First-principles data

tetragonal AuCuBi2O2S2 in P-4m2, no. 115 was studied in HSE06+D3(BJ) (remark: doubtful: it includes the strain energy of another functional's geometry), where its formation energy per atom equals -0.68 eV/atom.
Within PET-OMat-S (machine-learned potential), rhombohedral Al4B3N6P in R3m, no. 160 is found to have a formation energy per atom of -0.94 eV/atom.
BaCa2Zn2MgCd in R3m was studied in LAK (remark: doubtful: it includes the strain energy of another functional's geometry), where its formation energy per atom equals -0.12 eV/atom.
Within MS-B86bl, tetragonal Nb-Zn-Tl compound NbZn2Tl in P4/mmm, no. 123 is found to have a formation energy per atom of 0.05 eV/atom.
Within DFT-LDA, rutile (titanium dioxide) is found to have a formation energy per atom of -3.39 eV/atom. When it is measured, the formation enthalpy is -943.9 kJ/mol (298 K, CODATA review of thermochemical data).
Within SevenNet-l3i5 (machine-learned potential), LaPb2 in Cmmm (remark: doubtful: it relaxed to a cell whose proportions differ from the given one's by over 8%) is found to have a formation energy per atom of -0.54 eV/atom. As measured, LaPb2 (phase not stated) has a formation enthalpy of -180.8 kJ/mol (direct isoperibol calorimetry).
HgPbZn8Se6Te4 in C2 was studied in PET-OMat-S (machine-learned potential), where its formation energy per atom equals -0.50 eV/atom.
rhombohedral HfSn3S7Se in R3m, no. 160 was studied in r2SCAN meta-GGA, where its formation energy per atom equals -0.77 eV/atom.
monoclinic Pb2H6Zn in P21/c, no. 14 was studied in r2SCAN+rVV10, where its formation energy per atom equals 0.33 eV/atom.
Within DFT-LDA, trigonal AsS2 in P-3m1, no. 164 (remark: doubtful: it includes the strain energy of another functional's geometry) is found to have a formation energy per atom of -0.10 eV/atom.
tetragonal Ti-Co-Ag compound Ti8Co3Ag in P4/mmm, no. 123 was studied in DFT-LDA (remark: doubtful), where its formation energy per atom equals -0.28 eV/atom.
monoclinic Sb2RuFeO6 in Cm, no. 8 was studied in LAK (remark: doubtful: it includes the strain energy of another functional's geometry), where its formation energy per atom equals -1.39 eV/atom.